## Nb3N2 (R-3c)
r2SCAN results
energy of formation: -1.14 eV/atom

## spinel ZnFe2O4 (Fd-3m)
r2SCAN+U results
density: 5.31 g/cm³
energy above competing phases: 0 meV/atom
expt.: density 5.35 g/cm³ (spinel)

## Rb4CdCl6 (R-3c, #167)
HSE06 results
theoretical least direct gap: 5.53 eV

## (1 0 0) normal spinel magnesium thioindate surface
r2SCAN+rVV10 results
semilocal electron affinity: 4.41 eV
semilocal ionisation energy: 6.58 eV

## GaAl7N8 (Cm, #8), substitutional Cd on the Al site (Cd_Al)
r2SCAN, against HSE06's band edges results
defect's acceptor level, above the valence-band top: 1.31 eV
defect's deepest level, from the nearer band edge: 1.31 eV
peak of the defect's emission: 3.46 eV
defect's classical barrier to capture: 6.41 eV

## olivine-type LiScSiO4
HSE06 results
volume: 10.7 Å³/atom
expt.: volume 10.70 Å³/atom (diffraction)

## Na2CeMnO4 (I-4m2)
r2SCAN+U results
shear modulus: 56 GPa
Young's modulus: 140 GPa

## Mn5Al (P2/m, #10)
r2SCAN results
volume: 14.2 Å³/atom